Simulation summary

luzonite AlGa3As4 (P-43m, no. 215) was studied in PBE, where its atomic volume equals 23.7 Å³ per atom.
Within MACE-MPA-0 (machine-learned potential), CoPdSi2 (P21, no. 4) is found to have an atomic volume of 12.4 Å³ per atom.
TaMoSe4 (Cm) was studied in PBE+D3(BJ), where its atomic volume equals 20.3 Å³ per atom.
Within PET-OMAD-S (machine-learned potential), InB3N2P2 (Cm, no. 8) is found to have an atomic volume of 12.8 Å³ per atom.
Within LDA, Ta3NbP4 (C2, no. 5) is found to have an atomic volume of 15.2 Å³ per atom.
Within PBE, Ba2PbZr2TiO9 (P3m1, no. 156) is found to have an atomic volume of 14.3 Å³ per atom.
CoFe (P21/m, no. 11) was studied in MACE-MPA-0 (machine-learned potential), where its atomic volume equals 11.6 Å³ per atom. As measured, CoFe (Pm-3m) has a volume of 11.66 Å³/atom (diffraction).
Within MACE-MPA-0 (machine-learned potential), CoCu3 (Pm-3m, no. 221) is found to have an atomic volume of 11.7 Å³ per atom.
Within MACE-MPA-0 (machine-learned potential), rhombohedral GaLaO3 is found to have an atomic volume of 12.1 Å³ per atom. In experiments on it, the volume is 11.91 Å³/atom (diffraction).
Within r2SCAN, NaGaF4 (Cmcm) is found to have an atomic volume of 13.0 Å³ per atom.
Within MACE-MPA-0 (machine-learned potential), Mg2HgZnO4 (Amm2) is found to have an atomic volume of 14.3 Å³ per atom.
Within LDA, In3GaTe4 (I-42m, no. 121) is found to have an atomic volume of 28.6 Å³ per atom.
Within PBE, WN (P63mc) is found to have an atomic volume of 11.9 Å³ per atom. In the lab, WN (P-6m2) shows a volume of 10.23 Å³/atom (diffraction).
bcc Fe was studied in MEAM (force field), where its atomic volume equals 11.7 Å³ per atom. Experimentally, it has a volume of 11.78 Å³/atom (298 K, diffraction).
Within GFN1-xTB (tight binding), In3AlP4 (Cm, no. 8) is found to have an atomic volume of 25.1 Å³ per atom.
Within PET-MAD-S 1.6 (machine-learned potential), TaNb3N4 (Imm2) is found to have an atomic volume of 10.7 Å³ per atom.
Within PBEsol, MoFeB (P-62m, no. 189) is found to have an atomic volume of 10.2 Å³ per atom.
Within PBE, Mo2CoS4 (C2/m, no. 12) is found to have an atomic volume of 15.2 Å³ per atom. When it is measured, the volume is 15.82 Å³/atom (diffraction).
Within PET-OMat-S (machine-learned potential), Rb2PdTe2 (Immm, no. 71) is found to have an atomic volume of 36.3 Å³ per atom.
Within PBE, PtNiGe2 (Pmn21, no. 31) is found to have an atomic volume of 15.4 Å³ per atom.
Sr2ZrTiO6 (I4/m) was studied in r2SCAN, where its atomic volume equals 12.9 Å³ per atom.
CsK3Cl2I2 (I4/mmm) was studied in PBEsol, where its atomic volume equals 40.5 Å³ per atom.
Within PBE, Mn (Fm-3m, no. 225) (remark: doubtful) is found to have an atomic volume of 10.7 Å³ per atom. In experiments on Mn (I-43m), the volume is 12.20 Å³/atom (diffraction).
Within PBE, ScInN2 (R-3m, no. 166) is found to have an atomic volume of 12.2 Å³ per atom.